First-principles data

1. hexagonal wurtzite Al0.75Sc0.25N with a cation-site Be fraction of 8.33% and an anion-site O fraction of 8.33%, σ = 0, single SQS configuration, Al32Sc12Be4N44O4: DFT (LDA) (remark: not checked against measurements) unit-cell edge length a 3.198 Å, c-axis lattice constant 4.890 Å
2. LuCd3 in Cmcm, axes c < a < b: DFT-r2SCAN lattice parameter along the a axis 7.135 Å, unit cell dimension b 10.550 Å, c lattice constant 4.772 Å; vs experimental value: a = 7.14, b = 10.517, c = 4.771 Å (diffraction, on the paper's own axes)
3. polar orthorhombic (Pca21) Hf0.5Zr0.5O2 with Si on 3.12% of the cation sites and uncompensated vacancies on 3.12% of the O sites, stress-free, one quasi-random Zr16Hf15SiO62 cell: DFT-r2SCAN (remark: not checked against measurements) unit-cell edge length a 5.268 Å, cell length b 5.033 Å, c-axis lattice constant 5.082 Å
4. wurtzite Al0.75Sc0.25N with 2.08% Zn and 2.08% Hf on the cation sublattice, σ = 0, single SQS configuration, Al34Sc12HfZnN48: DFT-HSE06 (remark: not checked against measurements) unit-cell edge length a 3.234 Å, c-axis lattice constant 5.013 Å
5. wurtzite AlN with Mg on 16.7% of the cation sites and Ta on 8.33% of the cation sites, (0001) film at 0% biaxial strain, one quasi-random Al36Mg8Ta4N48 cell: DFT (LDA) (remark: not checked against measurements) unit-cell edge length a 3.163 Å, c-axis lattice constant 4.986 Å
6. Ga7Pt3 in Im-3m: DFT-r2SCAN lattice parameter along the a axis 8.796 Å; vs experimental value: a = 8.799 Å (Ir3Sn7 type (D8f))
7. vacancy-compensated La-doped Pca2₁ HfO2, La on 6.25% of cation sites and vacancies on 1.56% of O sites, (111) film, εxx = εyy = -1%, single SQS cell (Hf30La2O63): DFT (LDA) (remark: not checked against measurements) unit-cell edge length a 5.186 Å, cell length b 4.985 Å, c-axis lattice constant 5.035 Å
8. polar orthorhombic HfO2 (space group Pca2_1) with 3.12% of the cations replaced by Gd and 3.12% by Nb, σ = 0, single SQS configuration, Hf30GdNbO64: DFT-r2SCAN (remark: not checked against measurements) unit-cell edge length a 5.256 Å, cell length b 5.039 Å, c-axis lattice constant 5.068 Å
9. Hf0.5Zr0.5O2:Ti (Pca2₁, Ti on 6.25% of cation sites), (001) film, εxx = εyy = -2%, single SQS cell (Hf15Zr15Ti2O64): r²SCAN+rVV10 (remark: not checked against measurements) unit-cell edge length a 5.138 Å, cell length b 4.918 Å, c-axis lattice constant 5.114 Å
10. vacancy-compensated Ga-doped Pca2₁ Hf0.5Zr0.5O2, Ga on 6.25% of cation sites and vacancies on 1.56% of O sites, (001) film, εxx = εyy = -3%, single SQS cell (Hf15Zr15Ga2O63): DFT-PBEsol (remark: not checked against measurements) unit-cell edge length a 5.078 Å, cell length b 4.872 Å, c-axis lattice constant 5.156 Å
11. perovskite (CaTiO3)_8 containing 2 substitutional Zr at Ti positions, one SQS supercell relaxed to zero stress, P21 symmetry, pseudocubic a ≤ b ≤ c: r²SCAN+rVV10 (remark: not checked against measurements; functionals give different space groups) unit-cell edge length a 3.854 Å, unit-cell dimension b 3.864 Å, c lattice parameter 3.870 Å, cell volume per formula unit 57.61 Å³, average cation–anion–cation bond angle between linked octahedra 151.3 deg, largest departure of a unit-cell angle from 90° 1.3 deg
12. Gd-substituted wurtzite AlN (33.3% cation-site substitution), σ = 0, single SQS configuration, Al32Gd16N48: DFT-PBEsol (remark: not checked against measurements) unit-cell edge length a 3.354 Å, c-axis lattice constant 5.221 Å
13. tungsten digermanide in Pnma, lattice constants ordered as b < a < c: DFT-r2SCAN lattice parameter along the a axis 6.379 Å, unit cell dimension b 3.465 Å, c lattice constant 8.539 Å; vs experimental value: a = 6.399, b = 3.445, c = 8.544 Å (ICSD cell quoted in a database entry, on the paper's own axes)
14. CaTiO3 in its perovskite form, (001) film clamped to the lattice of SrMoO3, space group Pmn21, pseudocubic axes a ≤ b: DFT (LDA) (remark: not checked against measurements) unit-cell edge length a 3.919 Å, unit-cell dimension b 3.919 Å, c lattice parameter 3.675 Å, cell volume per formula unit 56.44 Å³, average cation–anion–cation bond angle between linked octahedra 152.6 deg
15. TiO2/SnO2 superlattice (rutile phase, (110) stacking), repeated bilayers of 1 and 1 cation planes, free of stress, Pm symmetry, axes follow the ideal rutile cell, labeled so that a ≤ b: DFT-PBEsol (remark: not checked against measurements) unit-cell edge length a 4.714 Å, unit-cell dimension b 4.714 Å, c lattice parameter 3.080 Å, cell volume per formula unit 34.22 Å³, largest departure of a unit-cell angle from 90° 1.1 deg
16. rutile-structured TiO2 with N-for-O substitutions and O vacancies (2 and 1, respectively, per 8 f.u.), lowest-energy config. found, stress = 0, s.g. Imm2, ideal-rutile axes a ≤ b: DFT-PBEsol (remark: not checked against measurements) unit-cell edge length a 4.615 Å, unit-cell dimension b 4.615 Å, c lattice parameter 2.983 Å, cell volume per formula unit 31.75 Å³, largest departure of a unit-cell angle from 90° 2.0 deg
17. rock-salt AlN co-doped with 12.5 at.% Zn and 12.5 at.% Hf (cation basis), σ = 0, single SQS configuration, Al36Zn6Hf6N48: DFT-r2SCAN (remark: not checked against measurements) unit-cell edge length a 4.167 Å
18. Hg2Mg in I4/mmm: DFT-r2SCAN lattice parameter along the a axis 3.864 Å, c lattice constant 8.736 Å; vs experimental value: a = 3.83, c = 8.78 Å (C11, CaC2 type)
19. layered hexagonal (held flat) AlN with O on 6.25% of the anion sites and compensating vacancies on 2.08% of the cation sites, stress-free, Al47N45O3 cell: r²SCAN+rVV10 (remark: not checked against measurements) unit-cell edge length a 3.289 Å, c-axis lattice constant 4.121 Å
20. layered hexagonal GaN alloyed with Zn and Hf (4.17% and 4.17% of the cation sublattice, respectively), flat layers imposed, σ = 0, single SQS configuration, Ga44Zn2Hf2N48: DFT-PBEsol (remark: not checked against measurements) unit-cell edge length a 3.327 Å, c-axis lattice constant 4.722 Å
21. rock-salt AlN co-doped with 8.33 at.% Mg and 8.33 at.% Si (cation basis), σ = 0, single SQS configuration, Al40Mg4Si4N48: r²SCAN+rVV10 (remark: not checked against measurements) unit-cell edge length a 4.041 Å
22. wurtzite AlN with 16.7% Zn and 16.7% Si on the cation sublattice, (0001) film, εxx = εyy = 0%, single SQS cell (Al32Zn8Si8N48): DFT (LDA) (remark: not checked against measurements) unit-cell edge length a 3.079 Å, c-axis lattice constant 4.968 Å
23. Sc-substituted wurtzite GaN (25% cation-site substitution), (0001) film, εxx = εyy = -3%, single SQS cell (Ga36Sc12N48): DFT (LDA) (remark: not checked against measurements) unit-cell edge length a 3.142 Å, c-axis lattice constant 5.286 Å
24. wurtzite Al0.67Sc0.33N with Ga on 8.33% of the cation sites, (0001) film at +3% biaxial strain, one quasi-random Al28Sc16Ga4N48 cell: DFT-r2SCAN (remark: not checked against measurements) unit-cell edge length a 3.367 Å, c-axis lattice constant 4.832 Å